DFT results

Experiment gives unstrained CdTe (F-43m) a volume of 34.01 Å³/atom (diffraction). With CHGNet 0.3.0 (machine-learned potential), we obtain for wurtzite CdTe (P6_3mc) ([0001] axis strained uniaxially by -1%) an average volume per atom of 36.5 Å^3/atom.

Calculations on Sc2O2S (P-3m1) (-4.5% uniaxial strain along [0001]) with QSGW yield a calculated min. direct gap of 4.905 eV.

Calculations on ZrN (P-62m) with optB88-vdW yield an electronic DOS in a window of about ±0.2 eV centered on the Fermi energy of 0.717 states/eV per atom.

Calculations on TlHGeF6 (P1) with GGA-PBEsol (remark: doubtful) yield a unit-cell edge length a of 4.679 Å, a lattice parameter b of 5.696 Å and a length of lattice vector c of 5.723 Å.

With GGA-PBEsol, we obtain for Ag3In2GaO6 (C2/m) a calculated VBM–CBM gap of 0.35 eV.

With SevenNet-l3i5 (machine-learned potential), we obtain for Ag2CdPbS2Se2 (Fmm2) an isotropic shear modulus μ (Hill approximation) of 11.17 GPa, an E_Hill of 30.94 GPa, a ν_VRH of 0.385, a polycrystalline P-wave velocity of 3.248 km s⁻¹, a transverse acoustic velocity vT in polycrystalline form of 1.407 km s⁻¹ and a Debye temperature (elastic) of 156.1 K.

With HSE, we obtain for Ti2MoAl (Fm-3m) an electronic DOS in a window of about ±0.2 eV centered on the Fermi energy of 0.489 states/eV per atom and a Fermi-surface average of vF of 4.277 10⁵ m/s.

Calculations on RbNa2TeH (P4/mmm) with GGA-PBEsol yield a mean electronic dielectric constant ε∞ of 4.652, a n∞ (orientational average) of 2.157 and a birefringence (ne − no) of 0.091.